First-principles data

WMoS4 (Pmma)
functional: HSE06@PBE
calculated VBM–CBM gap: 1.25 eV
experiment: WMoS4 (alloy, P63/mmc): band gap 1.4 eV (photoluminescence at ambient conditions)

wurtzite CdSe (P63mc), (11-20) surface, 4.3 Å film
functional: LDA
remark: doubtful: it includes the strain energy of another functional's geometry
γ_surf: 0.36 J m-2

Zr₃CN (#161), neutral antisite carbon on the nitrogen sublattice, calculated in a cell of 30 atoms
functional: r2SCAN
near-Fermi-level density of states (DOS, window half-width ≈ 0.4 eV): 0.591 states/eV per atom

Ge₂HfSi₃N₈ (#6)
functional: PBEsol
remark: doubtful: the cell and its end members may not have kept one structure
ΔE_mix vs. P21/m GeSi₂N₄ and P21/m GeHf₂N₄: 89.07 meV/atom